We ran PET-OMat-S (machine-learned potential) on FePdPtAu₅ (Pmm2, No. 25) (remark: not the ground state) and found that its volume per atom is 16.7 Å3/atom.
When AuBiOSe (P4/nmm) (on the lattice of AgBiOSe) is calculated with r²SCAN, the theoretical lowest direct bandgap is 0.499 eV.
When MnOBr (Pmmn, No. 59) is calculated with r²SCAN, the magnetic moment per atom is 1.33 μ_B/atom.
We ran r²SCAN on K₂NaLaF₆ (I4/m, No. 87) (biaxially strained by +1.5% in the (001) plane, cell otherwise fixed) and found that its effective mass of electrons is 0.57 m0.
When Mn2AlB2 MAB phase (Cmmm) (+2% uniaxial strain along [001], other dimensions held) is calculated with HSE06, the theoretical E_gap is 0.00 eV. When unstrained Mn2AlB2 (Cmmm) is measured, the band gap is 0 eV (metallic, no gap).
When ordered BePbS₀.₅Se₁.₅ (P3m1, No. 156) is calculated with MACE-MPA-0 (machine-learned potential) (remark: without LO-TO splitting), the highest optical phonon frequency at Γ is 483 cm⁻¹.
We ran MACE-MPA-0 (machine-learned potential) on Ge3SeTe2 (Pmmn) (-1% biaxial strain in the (100) plane) and found that its volume per atom is 25.6 Å3/atom.
When CaAgAsS₄ (I4̄, No. 82) (I4̄ ordered phase, 78% dissimilar pairs) is calculated with PBEsol, the formation enthalpy is -0.59 eV/atom.
We ran BEEF-vdW on Ca₂Au₂Cu₃ (C2/m, No. 12) (+1.2% uniaxial strain parallel to [001]) and found that its DOS within ~0.2 eV of EF is 0.315 states/eV per atom.
We ran r2SCAN+rVV10 on MnGeBr₄ (C2/m, No. 12) (remark: doubtful) and found that its effective mass of electrons is 1.64 m0.
We ran SCAN on CaCdMo2O8 (I-4) and found that its onset energy of strong light absorption (abs. coeff. 10/μm) is 4.051 eV, its reflectance R at λ = 589 nm is 15.97 %, its RI at 589 nm is 2.331, its imaginary part of the refractive index at 589 nm is 0.000, its RI at 193 nm is 2.285 and its imaginary part of the refractive index at 193 nm is 0.690.
When Ag₃AlGa₂S₆ (P31m, No. 157) (P31m ordered phase, 33% dissimilar pairs) is calculated with rSCAN (remark: doubtful: it includes the strain energy of another functional's geometry), the relative energy taking the P31m atomic ordering with 67% unlike-species pairs as zero is -0.310 meV atom⁻¹.
We ran PBEsol on KTlCdSnTe4 (I222) and found that its volume per atom is 32.0 Å3/atom.
We ran RPA@r2SCAN on ordered Hf₀.₅Zr₀.₅Sb₀.₅As₀.₅ (P6₃mc, No. 186) and found that its energy difference ΔE with respect to the P6̄m2 ordered configuration is -1.116 meV atom⁻¹.
When C₁₆H₄F₁₀N₄ (P1̄, No. 2) (external pressure of 4 GPa) is calculated with rVV10, the volume per atom is 9.2 Å3/atom. Experimentally, C16H4F10N4 (P-1) at ambient pressure has a volume of 10.82 Å³/atom (100 K, diffraction).
We ran r²SCAN on La2CuO4 (Cmce) (+3% uniaxial strain along [010]) and found that its unit cell dimension a is 5.275 angstrom, its cell length b is 13.52 angstrom, its unit-cell parameter c is 5.405 angstrom, its density is 6.987 g/cm³, its average nearest-neighbor distance ⟨dNN⟩ is 2.170 angstrom and its shortest O–neighbor distance in the first coordination shell is 1.893 angstrom. As measured, La2CuO4 (Cmce) has a = 5.37, b = 13.15, c = 5.406 Å (diffraction, on the paper's own axes). As measured, unstrained La2CuO4 (Cmce) has a density of 7.03 g/cm³ (single crystal, annealed in N2).